Volume: theory against experiment

C4H4CuN2O4Re (P21/c)
- lab: 12.24 Å³/atom (193 K, diffraction)
- calculated, r2SCAN+rVV10: 11.53 Å³/atom

C15 ZrFe2
- lab: 14.83 Å³/atom (diffraction)
- calculated, PBE: 14.47 Å³/atom
- calculated, PBE0: 15.67 Å³/atom
- calculated, r2SCAN: 14.92 Å³/atom
- calculated, HSE06+D3: 15.04 Å³/atom
- calculated, MS2: 14.16 Å³/atom
- calculated, LDA: 13.05 Å³/atom
- calculated, vdW-DF-cx: 13.93 Å³/atom
- calculated, PBEsol: 13.81 Å³/atom

Lu2(CN2)3 (R32)
- lab: 15.16 Å³/atom (293 K, diffraction)
- calculated, PBEsol: 15.01 Å³/atom
- calculated, HSE06: 15.38 Å³/atom
- calculated, PET-MAD-S 1.6 (machine-learned potential): 15.29 Å³/atom
- calculated, HSE12s: 15.38 Å³/atom
- calculated, AM05: 15.22 Å³/atom
- calculated, r2SCAN: 15.16 Å³/atom
- calculated, PBE: 15.55 Å³/atom
- calculated, r2SCAN+rVV10: 14.98 Å³/atom

RbClO3 (R3m)
- lab: 17.51 Å³/atom (diffraction)
- calculated, PBEsol: 17.27 Å³/atom
- calculated, B3LYP: 20 Å³/atom
- calculated, LDA: 15.38 Å³/atom
- calculated, LAK: 16.71 Å³/atom
- calculated, r2SCAN: 17.12 Å³/atom
- calculated, HSE06: 18.76 Å³/atom
- calculated, r2SCAN+D4: 16.95 Å³/atom
- calculated, PBE+D3(BJ): 17.92 Å³/atom